First-principles data

Measurements on O2U (Fm-3m) find a bulk modulus of 202.1 GPa.
Q: What does r2SCAN+D4 give for fluorite O$_2$U?
A: The incompressibility is 203 GPa.

Task: estimate the HSE06+D3 result for BaEu$_2$O$_5$Zn [Pnma].
Answer: ΔH$_f$ -2.7 eV per atom

In the lab, HgGa2Se4 (I-4) shows a smallest direct gap of 1.95 eV (thiogallate, 300 K, optical).
Task: estimate the G0W0 from r2SCAN, plus r2SCAN's shift by spin-orbit coupling result for defect chalcopyrite HgGa2Se4 [I-4] (on the r2SCAN+rVV10 structure).
Answer: calculated E$_g$ (direct) 2.00 eV

In experiments on ClO3Rb (R3m), a = 6.09, c = 8.13 Å (G0_7 type).
Q: What does r2SCAN0 give for ClO$_3$Rb [R3m]?
A: The unit cell dimension a is 6.067 Å and the lattice constant c is 8.073 Å.

Task: estimate the MS2 result for zircon-type CrO$_4$Y.
Answer: spin contribution to the Cr magnetic moment 0.76 μ_B

Task: estimate the rev-vdW-DF2 result for L21 AlNi$_2$Zr.
Answer: magnetic moment 0.0 μB per atom

Task: estimate the vdW-DF2 result for cubic Hf3N4 [I-43d].
Answer: shear modulus (isotropic average) 45.3 GPa, aggregate Young's modulus 122 GPa, isotropic Poisson's ratio 0.343, elastic constant C$_{11}$ 224 GPa, elastic constant C$_{12}$ 82.0 GPa and elastic constant C$_{13}$ 82.0 GPa

Experiment gives FNa (Fm-3m) a highest zone-centre phonon of 250.5 cm⁻¹.
Task: estimate the DFT (PBEsol) result for rock-salt FNa [Fm$\bar{3}$m] (remark: without LO-TO splitting).
Answer: highest phonon wavenumber at q = 0 (without LO–TO splitting) 240 cm^-1

Experiment gives InLaO3 (Pnma) a = 5.941, b = 8.219, c = 5.725 Å (orthorhombic perovskite, single crystal, Pnma setting, on the paper's own axes).
Task: estimate the BLYP result for orthorhombic InLaO$_3$.
Answer: unit cell dimension a 6.075 Å, cell length b 8.457 Å and lattice constant c 5.837 Å

Experiment gives LuPO4 (I41/amd) a C33 of 382 GPa (Brillouin scattering), a C44 of 84.6 GPa (Brillouin scattering) and a C66 of 21.7 GPa (Brillouin scattering).
Q: What does HSE06 hybrid DFT give for zircon-type LuPO4 [I41/amd]?
A: The elastic constant C$_{33}$ is 393 GPa, the elastic constant C$_{44}$ is 83.2 GPa and the elastic constant C$_{66}$ is 23.4 GPa.

Q: What does r2SCANh give for S$_4$Sc$_2$Zn thiospinel?
A: The volume is 21 A^3/atom.

Measurements on BaO4S (Pnma) find a formation enthalpy of -1465 kJ/mol (barite, 298 K).
Q: What does r2SCAN+rVV10 give for baryte (BaO$_4$S)?
A: The ΔH$_f$ is -2.5 eV per atom.